Calculated properties

Formula, Symmetry, Functional, Result, lab value
I1 K1, No. 225, GGA-PBEsol, formation enthalpy -1.5 eV atom⁻¹, "formation enthalpy = -327.6 kJ/mol (NaCl type, 298 K)"
CoP3, Im-3, BEEF-vdW, volume per atom 15 Å3/atom, volume = 14.33 Å³/atom (diffraction)
face-centered cubic Ni, -, r²SCANh, volume per atom 11 Å3/atom, "volume = 10.94 Å³/atom (293 K, diffraction)"
Au1 I3 Rb1, No. 12, PBE0, formation enthalpy -0.8 eV atom⁻¹, -